melilite-type Sr₂MgSi₂O₇ was studied in an estimate of Ce³⁺'s light (PBEsol ΔSCF and a learned potential's force constants), where its estimated ΔE_Stokes(Ce³⁺) equals 0.20 eV and its estimated bandwidth of each component of the Ce³⁺ emission doublet at room temperature equals 181 meV. YSF in P213 was studied in an estimate of Ce³⁺'s light (PBEsol ΔSCF and a learned potential's force constants), where its estimated ΔE_Stokes(Ce³⁺) equals 0.21 eV and its estimated bandwidth of each component of the Ce³⁺ emission doublet at room temperature equals 180 meV. Within an estimate of Ce³⁺'s light (PBEsol ΔSCF and a learned potential's force constants), YOBr in Pmmn is found to have an estimated ΔE_Stokes(Ce³⁺) of 0.20 eV and an estimated bandwidth of each component of the Ce³⁺ emission doublet at room temperature of 179 meV. LuYF₆ in P6̄ was studied in an estimate of Ce³⁺'s light (PBEsol ΔSCF and a learned potential's force constants), where its estimated ΔE_Stokes(Ce³⁺) equals 0.25 eV and its estimated bandwidth of each component of the Ce³⁺ emission doublet at room temperature equals 204 meV. Within an estimate of Ce³⁺'s light (PBEsol ΔSCF and a learned potential's force constants), CaSiF₆ in R3̄ is found to have an estimated ΔE_Stokes(Ce³⁺) of 0.10 eV and an estimated bandwidth of each component of the Ce³⁺ emission doublet at room temperature of 131 meV. Within an estimate of Ce³⁺'s light (PBEsol ΔSCF and a learned potential's force constants), Li2CaSiO4 in I-42m is found to have an estimated ΔE_Stokes(Ce³⁺) of 0.19 eV and an estimated bandwidth of each component of the Ce³⁺ emission doublet at room temperature of 181 meV.